Simulation summary

formula; space group; system; method; remark; result; experiment
Ti2Sn3O10; Cmm2; -; r²SCAN; -; "modulus of rigidity (G) 105 GPa; Young's modulus (Y) 271 GPa"; -
ZnBeTe₂ (zinc beryllium telluride); P4̄m2; -; Boltzmann equation in r2SCAN; -; "Wigner coherence term as a fraction of the total lattice thermal conductivity at 300 K (r2SCAN, Boltzmann transport) 0.20 %; max/min LTC anisotropy at 300 K (DFT-r2SCAN + BTE) 1.20; smallest principal value of the lattice thermal conductivity tensor at 300 K from the Boltzmann transport equation with r²SCAN 17.65 W/(m·K); mean phonon Γ/ω (r2SCAN, 300 K) 0.5 %; average κ_L at 300 K (BTE, r2SCAN) 20.05 W/(m·K)"; -
intermetallic ErCu₂In; Fm3̄m; (331)-oriented surface; r²SCAN; -; vacuum work function 3.50 eV; -
Ba₃ZnO₄ (barium zinc oxide); R3̄c; light: 250, lifetime: 1, gap: HSE06, bands: semilocal; AMSET (on r2SCAN's bands); -; "electron mobility in the cell 9.7 cm2/V·s; μ_h in the photovoltaic cell 3.9 cm2/V·s"; -
Ti5BSb3; P63/mcm; -; r²SCAN; -; bulk modulus B_0 126 GPa; -
Pt3Ag2; R-3m; -; r2SCAN+rVV10; -; volume per atom 15.6 Å³ per atom; -
intermetallic YPdGa; Pnma; -; r2SCAN with the coupling to phonons; -; γ (r2SCAN) 5.82 mJ/(mol K²); -
wurtz-stannite GaCd₂AgS₄; -; -; DD-RSH-CAM with spin-orbit coupling; -; calculated DD-RSH-CAM direct–fundamental gap difference E_g,dir − E_g 0.00 eV; -
Ca3Al2O6; R-3m; -; HSE; -; calculated E_g (direct) 4.78 eV; -
Cu₃GaS₄ (copper gallium sulfide); I4̄2m; -; r²SCAN; -; "density 4.50 g/cc; energy relative to competing phases 0 meV/atom; energy of cohesion 3.80 eV per atom; DOS at the Fermi level 0.73 per eV per atom"; -
TlLaS₂ (thallium lanthanum sulfide); R3̄m; -; a photodiode's simulation (drift-diffusion, with HSE06's gap and AMSET on r2SCAN's bands); for evenly absorbed light, since the calculation absorbs none; "bandwidth (BW) as a photodiode 2.31 GHz; J_sat 1397.4 A/cm²"; -
NaAg₃O₂ (sodium silver oxide); Ibam; wavelength: 355, thickness: 2000, diameter: 50, bias: 3, gap: HSE06, bands: semilocal, hole mobility: 1; HSE06, with r2SCAN's spin-orbit correction; with an input set by hand; calculated photodiode band gap 1.75 eV; -
Ag2ZnGeTe4; I-4; -; r²SCAN; -; "κ_lat along the a axis at 300 K from the phonon Boltzmann equation in r2SCAN 1.38 W/(m·K); κ_L along b at 300 K (r2SCAN, phonon BTE) 1.38 W/(m·K); κ_L along c at 300 K (r2SCAN-BTE) 1.41 W/(m·K); phonon mean-free-path at a normalised accumulated thermal conductivity of 0.5 at 300 K (Peierls–Boltzmann equation, r²SCAN) 63.1 nm; r2SCAN-BTE orientationally averaged lattice thermal conductivity at 300 K in the isotopically pure limit 1.40 W/(m·K); proportion of heat-carrying phonon scattering due to four-phonon interactions in an r2SCAN BTE calculation at 300 K 24.3 %"; -
layered perovskite Ti₂Ca₃O₇; -; -; DD-RSH-CAM; -; calculated VBM–CBM gap 5.29 eV; band gap 3.94 eV (single crystal, 300 K, optical absorption)
ZnMnTe₂ (zinc manganese telluride); P4̄m2; temperature: 300; HSE; -; "4ph share of the total scattering rate of heat-carrying phonons at 300 K (HSE06 phonon BTE) 22.0 %; phonon mean free path at 50% cumulative lattice thermal conductivity at 300 K (BTE, HSE06) 228.6 nm"; -
ilmenite-type ZnSiO3; R-3; -; r²SCAN; -; bulk modulus B_0 215 GPa; bulk modulus 216 GPa (powder, static compression to 12 GPa)
Rb₂SiS₃; C2/m; -; HSE; -; "calculated E_g (direct) 4.00 eV; calculated E_gap with SO coupling 3.93 eV; density 2.66 g/cc; energy relative to competing phases -39 meV/atom"; -
NbSe₂Cl₂; P1̄; -; r2SCAN+rVV10; -; "modulus of rigidity (G) 17 GPa; Young's modulus (Y) 44 GPa"; -
beta-hafnium molybdate; -; gap: HSE06, wavelength: 589, thickness: 500; an independent-particle absorption spectrum (r2SCAN, shifted to HSE06's gap); -; "calculated offset of the absorption edge above E_g 0.14 eV; index of refraction at 589 nm 2.23; optical anisotropy Δn (589 nm) 0.171"; -
Zn2Pd3O8; C2/m; temperature: 300, mass of: Zn, mass: 300.0; Boltzmann equation in r2SCAN+U, with Zn's mass set to 300; -; "off-diagonal fraction of the phonon thermal conductivity at 300 K in an r2SCAN+U BTE calculation with the mass of one atomic species changed 3.60 %; ratio of four-phonon to total scattering for heat-transporting modes at T = 300 K in an r2SCAN+U BTE calculation with the mass of one atomic species altered 7.6 %; phonon MFP at 50% κ_L accumulation at 300 K from the r2SCAN+U BTE with the atomic mass of one element modified 37.9 nm; a-axis phonon thermal conductivity κ_ph at T = 300 K (Boltzmann transport, r2SCAN with Hubbard U, one element's mass artificially changed) 4.17 W/(m·K); b-axis κ_L at 300 K (r2SCAN+U, phonon BTE, one element's mass altered) 7.29 W/(m·K); lattice thermal conductivity along the c axis at 300 K (BTE, r2SCAN+U, one element's mass altered) 10.33 W/(m·K)"; -
In3AsSe3; Cm; -; r2SCAN+rVV10; -; lattice contribution to the thermal conductivity at 300 K, maximized over direction (Boltzmann equation, r2SCAN functional) 3.46 W/(m·K); -
HfSi2O6; P42/mnm; -; r²SCAN; -; bulk modulus B_0 270 GPa; -
Tc₅Si₃ (technetium silicide); I4/mcm; -; r²SCAN; -; total magnetic moment per atom 0.00 Bohr magnetons per atom; -
DyMgPd; P-62m; -; r²SCAN; -; "density 7.59 g/cc; energy relative to competing phases -14 meV/atom; DOS at the Fermi level 0.80 per eV per atom"; -